Calculated properties

When SnZnCu2S4 [Ama2, #40] (+2.4% [100] uniaxial strain) is calculated with PBEsol+D3(BJ), the calculated energy gap is 0.00 eV. We ran HSE06 on KFr3Br4 [Cmmm, #65] (-1.5% [010] uniaxial strain) and found that its calculated energy gap is 4.91 eV. We ran LAK on AgCl4 [C2/m, #12] and found that its calculated energy gap is 0.00 eV. When montroydite (HgO) (-0.8% [010] uniaxial strain) is calculated with DD-r2SCANH, the calculated energy gap is 2.40 eV. Experiment gives unstrained HgO (Pnma) a band gap of 2.2 eV. When VFe4AlSi2 [R-3m] (R-3m order with 100% unlike pairs) is calculated with HSE06, the calculated energy gap is 1.43 eV. We ran LDA on FeV2TeS5 [Cm] and found that its calculated energy gap is 0.00 eV. We ran r2SCAN on W2As3 [C2/m, #12] and found that its calculated energy gap is 0.00 eV. Experimentally, it has a band gap of 0 eV (metallic, no gap). When SnPt2S3Se3 [P3m1] (-2.4% biaxial strain in the (0001) plane, other dimensions held) is calculated with evGW0@r2SCAN, the calculated energy gap is 1.33 eV.